With HSE06, we obtain for AlAsS4 (space group I-4) a calculated band gap of 2.90 eV. Calculations on the (101) face of IrTaCa (space group #129) (3.7 Å thick layer) with vdW-DF-C09 yield a calculated band gap of 0.00 eV. With HSE06+D3(BJ), we obtain for Re$_{2}$Mo$_{2}$S$_{5}$Te$_{3}$ (space group #6) a calculated band gap of 0.00 eV. With TM, we obtain for the (110) surface of HfPdCuIn (space group F-43m) (9.1 Å film) a calculated band gap of 0.00 eV. With HISS, we obtain for PbSr$_{2}$ (space group #62) a calculated band gap of 0.32 eV. Calculations on the (001) face of mercury sulfide (space group #59) (12.4 Å thick layer) with HSE06 yield a calculated band gap of 0.22 eV. Measurements on bulk HgS (P3221) find a band gap of 2.0 eV. With HSE06, we obtain for the (110) face of Ni$_{3}$Te$_{2}$Se$_{4}$ (space group #12) (14.4 Å thick layer) a calculated band gap of 0.00 eV. With HSE06, we obtain for a (10-10) film of LaScPd2Ga2 (about 12 Å thick, with In for the outermost Ga) a calculated band gap of 0.00 eV. Calculations on the (100) face of Zr$_{3}$Hf$_{2}$C$_{5}$ (space group #12) (19.0 Å thick layer) with HSE06 yield a calculated band gap of 0.00 eV. Calculations on the (001) face of η-Sn$_{4}$Au (space group #68) (9.8 Å thick layer) with optB88-vdW yield a calculated band gap of 0.00 eV. With HSE06, we obtain for the (100) surface of Ni3Sn (space group I4/mmm) (3.8 Å film) a calculated band gap of 0.00 eV. In the lab, bulk Ni3Sn (P63/mmc) shows a band gap of 0 eV (metallic, no gap). With sX-LDA, we obtain for La4BBrCl4 (space group C2/m) a calculated band gap of 0.00 eV. With r2SCAN+D3(BJ), we obtain for the (11-20) surface of MgLuAlO4 (space group R3m) (5.0 Å film) a calculated band gap of 3.62 eV. With HISS, we obtain for the (11-20) face of CeBaN$_{2}$ (space group #194) (9.1 Å thick layer) a calculated band gap of 1.21 eV. With r2SCAN, we obtain for the (10-10) face of GaCuLa (space group #189) (6.1 Å thick layer) a calculated band gap of 0.00 eV. Calculations on Pd$_{15}$Nb$_{2}$HfSi$_{3}$ (space group #65) with r2SCAN yield a calculated band gap of 0.00 eV. With PBEsol, we obtain for RbKMg6Cd2P6 (space group Fmm2) a calculated band gap of 1.09 eV. With HSE06, we obtain for a thin film exposing the (001) face of ZrCr$_{2}$S$_{4}$ (thickness: approx. 11 Å, indexing: ordered cell, substitution: Te for outermost S) a calculated band gap of 0.00 eV. With r2SCAN, we obtain for the (010) face of RuNb$_{3}$Ta$_{2}$ (space group #65) (13.6 Å thick layer) a calculated band gap of 0.00 eV. Calculations on SnLa$_{2}$O$_{5}$ (space group #55) with HISS yield a calculated band gap of 4.65 eV. With HSE06, we obtain for Zn$_{3}$Ni$_{2}$IrZr$_{3}$ (space group #189) a calculated band gap of 0.00 eV. With LDA, we obtain for the (100) face of AlGa$_{3}$P$_{3}$As (space group #25) (9.7 Å thick layer) a calculated band gap of 0.81 eV. Calculations on ZrSi2O6 (space group C2/c) with r2SCAN+rVV10 yield a calculated band gap of 5.58 eV. With r2SCAN, we obtain for the (11-20) face of V$_{2}$BaF$_{6}$ (space group #162) (8.3 Å thick layer) (remark: not the ground state) a calculated band gap of 1.14 eV. Calculations on a (010) film of Mg2ZnSi (about 8 Å thick (on the ordered crystal's own axes), with Ca for the outermost Mg) with HSE06 yield a calculated band gap of 0.00 eV. Calculations on LiCl$_{2}$ (space group #2) with HSE06 yield a calculated band gap of 4.20 eV. Calculations on Te$_{4}$O$_{4}$Se$_{3}$S (space group #8) with SCAN0 yield a calculated band gap of 2.96 eV. Calculations on the (110) surface of Pd3NiCu2 (space group P4/mmm) (6.2 Å film) with HISS yield a calculated band gap of 0.00 eV. With HSE06, we obtain for the (001) face of α-rubidium telluride (space group #62) (10.9 Å thick layer) a calculated band gap of 2.30 eV. When bulk Rb2Te (phase not stated) is measured, the band gap is 3.3 eV. With r2SCAN+rVV10, we obtain for the (311) face of trinickel silicide (space group #221) (5.2 Å thick layer) a calculated band gap of 0.00 eV. In experiments on bulk Ni3Si (Pm-3m), the band gap is 0 eV (metallic, no gap). Calculations on Cd$_{6}$S$_{4}$TeSe (space group #5) with HSE06 yield a calculated band gap of 0.36 eV. Calculations on the (100) face of Sn$_{2}$AuPdLa (space group #129) (4.6 Å thick layer) with HSE06 yield a calculated band gap of 0.00 eV.